Simulation summary

Crystal	Symmetry	Method	Result	measured
tetragonal GaTiTe	I4/mmm	r²SCAN	E_form -0.53 eV atom⁻¹	-
rhombohedral CuCoF6	R-3	r²SCAN	calculated band gap 0.81 eV	-
hexagonal Ba3Ga5Si	P-6m2	r²SCAN	mass density 5.16 g/cc; decomposition energy (negative if stable) 22 meV/atom; crystal binding energy relative to isolated atoms 3.34 eV atom⁻¹; Fermi-level density of states 0.55 per eV per atom	-
monoclinic Ba(BF4)2	C2/m	r2SCAN+rVV10	V/N 12.3 A^3/atom	volume = 12.61 Å³/atom (200 K, diffraction)
orthorhombic CuF4	Cmce	r²SCAN	magnetic moment per atom 0.00 μB/atom	-
monoclinic Hf2Zr3O10	C2/m	r²SCAN	V/N 10.9 A^3/atom	-
rhombohedral La2MnGeO6	R-3	r2SCAN+U	max. atomic moment 4.18 μB; magnetization 0.00 T; magnetic energy difference ΔE = E_other − E_FM (lowest-energy other order) -12 meV per magnetic atom	-
rhombohedral NaMnTiI7	R3	GGA-PBE	mass density 3.01 g/cc; decomposition energy (negative if stable) 66 meV/atom; crystal binding energy relative to isolated atoms 2.65 eV atom⁻¹	-
rhombohedral RbNaNi2F6	R32	HSE06	calculated band gap 6.25 eV	-
hexagonal SrNiO3	P63/mmc	r2SCAN+U	V/N 11.9 A^3/atom	-
orthorhombic BaLaCuFeO5	Pmm2	r2SCAN+U	magnetic moment per atom 0.00 μB/atom	-
monoclinic CrFe2Co2B5	P21/m	r²SCAN	V/N 8.0 A^3/atom	-
trigonal Ag2PdCl6	P-31m	HSE06	calculated smallest direct gap 1.31 eV	-
orthorhombic NaCoO2	Pna21	r2SCAN+U	max. atomic moment 2.75 μB; magnetization 0.00 T; magnetic energy difference ΔE = E_other − E_FM (lowest-energy other order) -188 meV per magnetic atom	-
tetragonal KGe2I5	I4/mcm	r2SCAN+rVV10	mass density 4.66 g/cc; decomposition energy (negative if stable) 56 meV/atom; crystal binding energy relative to isolated atoms 2.64 eV atom⁻¹	-
monoclinic CsRbPbSn	C2/c	r²SCAN	V/N 47.8 A^3/atom	-
monoclinic TlAl3Te5	P21/m	HSE06	calculated band gap 0.82 eV	-
triclinic Na5Co7F24	P-1	r2SCAN+U	magnetic moment per atom 0.56 μB/atom	-
NiIn2GaO6	Amm2	r2SCAN+U	max. atomic moment 1.16 μB; magnetization 0.00 T; magnetic energy difference ΔE = E_other − E_FM (lowest-energy other order) -80.9 meV per magnetic atom	-
La4Mn2Fe2O11	P1	r²SCAN	V/N 12.7 A^3/atom	-
rhombohedral GaCrO3	R3c	r2SCAN+rVV10	mass density 5.85 g/cc; decomposition energy (negative if stable) 20 meV/atom; crystal binding energy relative to isolated atoms 5.36 eV atom⁻¹	-
cubic GaSe	Fm-3m	GGA-PBE	mass density 5.81 g/cc; decomposition energy (negative if stable) 225 meV/atom; crystal binding energy relative to isolated atoms 2.99 eV atom⁻¹; Fermi-level density of states 0.43 per eV per atom	GaSe (phase not stated): density = 5.03 g/cm³ (298 K)
hexagonal SrB2C6	P6/mmm	LDA	magnetic moment per atom 0.00 μB/atom	-
Hf2Ti2C3S	P63/mmc	r²SCAN	mass density 8.63 g/cc; decomposition energy (negative if stable) 17 meV/atom; crystal binding energy relative to isolated atoms 7.23 eV atom⁻¹; Fermi-level density of states 0.30 per eV per atom	-